Computed values

Task: estimate the GGA-PBEsol result for rhombohedral Ca2FePtO6 in R-3, rhombohedral.
Answer: D(E) averaged from about 0.2 eV below to about 0.2 eV above E_F 0.369 states/eV per atom, spin polarisation in the vicinity of the Fermi level 44.64 % and largest local magnetic moment (spin contribution) 2.742 Bohr magnetons

Q: What does DFT-LDA give for hexagonal SiS2 in P6_3/mmc, hexagonal?
A: The mean atomic volume is 17.0 A^3/atom.
In experiments on SiS2 (I-42d), the volume is 21.34 Å³/atom (diffraction).

Q: What does DFT-LDA give for tetragonal Ca2Cu3AlPb4 in P-4m2, tetragonal?
A: The theoretical bandgap energy is 0.00 eV.

Q: What does PET-OMat-S (machine-learned potential) give for orthorhombic Ti2RhNiAg2Al2 in F222, orthorhombic?
A: The Hill shear modulus is 23.03 GPa, the aggregate Young's modulus Y (VRH) is 64.74 GPa, the highest zone-center phonon frequency of the computed cell is 321.5 cm⁻¹, the ΔE vs. P-4m2 order is 78.85 meV per atom, the Poisson's ratio (Voigt–Reuss–Hill average) is 0.406 and the longitudinal wave speed c_L in a polycrystal is 4.526 km s⁻¹.

Task: estimate the GGA-PBEsol result for rhombohedral TaTi3V6W2 in R-3m, rhombohedral (R-3m order with 38% unlike pairs).
Answer: mean atomic volume 15.0 A^3/atom

Task: estimate the r²SCAN result for hexagonal Li2S in P6_3/mmc, hexagonal.
Answer: mean atomic volume 15.8 A^3/atom
Experiment gives Li2S (Fm-3m) a volume of 15.62 Å³/atom (diffraction).

Q: What does PBEsol+D3(BJ) give for orthorhombic InGaS2Se in Cmc2_1, orthorhombic?
A: The E_f is -0.68 eV atom⁻¹.

Task: estimate the r²SCAN result for trigonal In3Ag2Co2Sb3 in P3m1, trigonal (at 2 GPa).
Answer: D(E) averaged from about 0.2 eV below to about 0.2 eV above E_F 0.485 states/eV per atom